tetragonal copper aluminum tin phosphide CuAlSn<sub>2</sub>P<sub>4</sub> in I-4 by PBEsol+U => calculated smallest direct gap 0.846 eV
Sr2MnCoO6 in Fm-3m by PBE => volume 11.4 Å³/atom
γ-TiAl in P4/mmm by r2SCAN => bulk modulus 122 GPa; vs experimental value: TiAl (γ, P4/mmm): bulk modulus = 111 GPa
Hg4S3Se in P3m1 by PBEsol => lowest optical phonon at the zone centre (negative if imaginary) 19.16 cm⁻¹
ScInO3 in R3c, -3% biaxial strain in the (0001) plane by PBE (remark: without LO-TO splitting) => top optical phonon 645 cm-1
rhombohedral lead zinc sulfide PbZnS<sub>2</sub> in R3m by PBE => mean electron mass 0.82 m_e
rhombohedral yttrium hafnium carbide YHfC<sub>2</sub> in R-3m, fixed YNbC<sub>2</sub> cell by PBEsol => mean distance to the nearest neighbour 2.309 Å, mean distance from the Hf site to its 6 nearest neighbours 2.269 Å
trigonal CrSSe in P3m1, (0001) in-plane biaxial strain of -1.5% by LDA => density of states within about 0.2 eV of the Fermi level 0.595 states/eV per atom, mean Fermi velocity 3.068 10⁵ m/s, spin polarisation near the Fermi level 80.98 %, largest spin moment on one atom 2.234 μB
trigonal Ge<sub>3</sub>Br<sub>2</sub>I<sub>4</sub> in P-3m1, (0001) in-plane biaxial strain of +2% by HSE06@PBE => calculated band gap 1.90 eV
monoclinic Ge<sub>4</sub>SSe<sub>3</sub> in Pm, at a pressure of 4 GPa by r2SCAN => calculated band gap 0.49 eV; vs experimental value: GeS0.25Se0.75 (alloy, Pnma): band gap = 1.27 eV (nanostructure, diffuse reflectance)
TiMoCr2 in Fm-3m by PBE => density 7.504 g/cm³, mean distance to the nearest neighbour 2.611 Å, lattice constant a 6.031 Å, mean distance from the Cr site to its 8 nearest neighbours 2.611 Å
cubic perovskite ZnRbF<sub>3</sub>, +1.5% biaxial strain parallel to (111), zero out-of-plane strain by PBE (remark: doubtful) => hole mass (harmonic mean over directions) 1.180 m_e